Simulation summary

Compound, Symmetry, Method, Result, measured
skutterudite rhodium triphosphide, -, r2SCAN meta-GGA, dω/dP of the highest-frequency phonon 3.6 cm-1/GPa; mode Grüneisen parameter γ of the highest optical phonon 1.23; minimum mode Grüneisen parameter for frequencies at or above 50 cm-1 -0.06; elastic bulk modulus 162 GPa, -
Ba2Ag2SeSF2, "P4mm, no. 99", r2SCAN meta-GGA, dω/dP of the highest-frequency phonon 5.6 cm-1/GPa; mode Grüneisen parameter γ of the highest optical phonon 1.10; minimum mode Grüneisen parameter for frequencies at or above 50 cm-1 1.1; elastic bulk modulus 55 GPa, -
trinickel boride, "Cmcm, no. 63", r2SCAN meta-GGA, dω/dP of the highest-frequency phonon 2.9 cm-1/GPa; mode Grüneisen parameter γ of the highest optical phonon 1.15; minimum mode Grüneisen parameter for frequencies at or above 50 cm-1 1.1; elastic bulk modulus 240 GPa, -
InTe, R3m, r2SCAN+rVV10, dω/dP of the highest-frequency phonon 5.2 cm-1/GPa; mode Grüneisen parameter γ of the highest optical phonon 0.53; minimum mode Grüneisen parameter for frequencies at or above 50 cm-1 0.4; elastic bulk modulus 21 GPa, InTe (I4/mcm): bulk modulus 28.7 GPa (high-pressure diffraction)
SrCuBi, "P63/mmc, no. 194", r2SCAN+rVV10, dω/dP of the highest-frequency phonon 5.8 cm-1/GPa; mode Grüneisen parameter γ of the highest optical phonon 1.60; minimum mode Grüneisen parameter for frequencies at or above 50 cm-1 -1.4; elastic bulk modulus 46 GPa, -
double perovskite NaLa2RuO6, -, r2SCAN meta-GGA, dω/dP of the highest-frequency phonon 5.7 cm-1/GPa; mode Grüneisen parameter γ of the highest optical phonon 0.98; minimum mode Grüneisen parameter for frequencies at or above 50 cm-1 0.25; elastic bulk modulus 115 GPa, -
Al2Sn(BO3)2F2, "I41/amd, no. 141", r2SCAN meta-GGA, dω/dP of the highest-frequency phonon 9.8 cm-1/GPa; mode Grüneisen parameter γ of the highest optical phonon 0.45; minimum mode Grüneisen parameter for frequencies at or above 50 cm-1 -2.7; elastic bulk modulus 68 GPa, -
ThCr2Si2-type SrCo2Si2, -, r2SCAN meta-GGA, dω/dP of the highest-frequency phonon 3.0 cm-1/GPa; mode Grüneisen parameter γ of the highest optical phonon 0.53; minimum mode Grüneisen parameter for frequencies at or above 50 cm-1 0.15; elastic bulk modulus 70 GPa, -
Ba2NdCu2NbO8, "P4/mmm, no. 123", r2SCAN meta-GGA, dω/dP of the highest-frequency phonon 5.3 cm-1/GPa; mode Grüneisen parameter γ of the highest optical phonon 1.03; minimum mode Grüneisen parameter for frequencies at or above 50 cm-1 0.34; elastic bulk modulus 130 GPa, -
D03 Ta3W, "Fm-3m, no. 225", r2SCAN meta-GGA, dω/dP of the highest-frequency phonon 1.4 cm-1/GPa; mode Grüneisen parameter γ of the highest optical phonon 1.76; minimum mode Grüneisen parameter for frequencies at or above 50 cm-1 1.76; elastic bulk modulus 229 GPa, -
BaNi12B6, R-3m, r2SCAN meta-GGA, dω/dP of the highest-frequency phonon 2.3 cm-1/GPa; mode Grüneisen parameter γ of the highest optical phonon 0.67; minimum mode Grüneisen parameter for frequencies at or above 50 cm-1 0.2; elastic bulk modulus 173 GPa, -
titanium beryllide, "I4/mmm, no. 139", r2SCAN meta-GGA, dω/dP of the highest-frequency phonon 8.1 cm-1/GPa; mode Grüneisen parameter γ of the highest optical phonon 1.21; minimum mode Grüneisen parameter for frequencies at or above 50 cm-1 0.87; elastic bulk modulus 128 GPa, "bulk modulus 136 GPa (ceramic, ultrasonic velocity)"
ZnMoO2, "R-3m, no. 166", r2SCAN+U, dω/dP of the highest-frequency phonon 6.4 cm-1/GPa; mode Grüneisen parameter γ of the highest optical phonon 1.25; minimum mode Grüneisen parameter for frequencies at or above 50 cm-1 -1.9; elastic bulk modulus 103 GPa, -
Mg2ZnO3, "P-3m1, no. 164", r2SCAN meta-GGA, dω/dP of the highest-frequency phonon 3.9 cm-1/GPa; mode Grüneisen parameter γ of the highest optical phonon 1.07; minimum mode Grüneisen parameter for frequencies at or above 50 cm-1 1.07; elastic bulk modulus 175 GPa, -
MgCoGe, "P4/nmm, no. 129", r2SCAN meta-GGA, dω/dP of the highest-frequency phonon 6.3 cm-1/GPa; mode Grüneisen parameter γ of the highest optical phonon 1.89; elastic bulk modulus 89 GPa, -
K2NiF4, I4/mmm, r2SCAN+U, dω/dP of the highest-frequency phonon 19.1 cm-1/GPa; mode Grüneisen parameter γ of the highest optical phonon 2.30; minimum mode Grüneisen parameter for frequencies at or above 50 cm-1 0.28; elastic bulk modulus 55 GPa, "bulk modulus 56.3 GPa (powder, 298 K, high-pressure XRD)"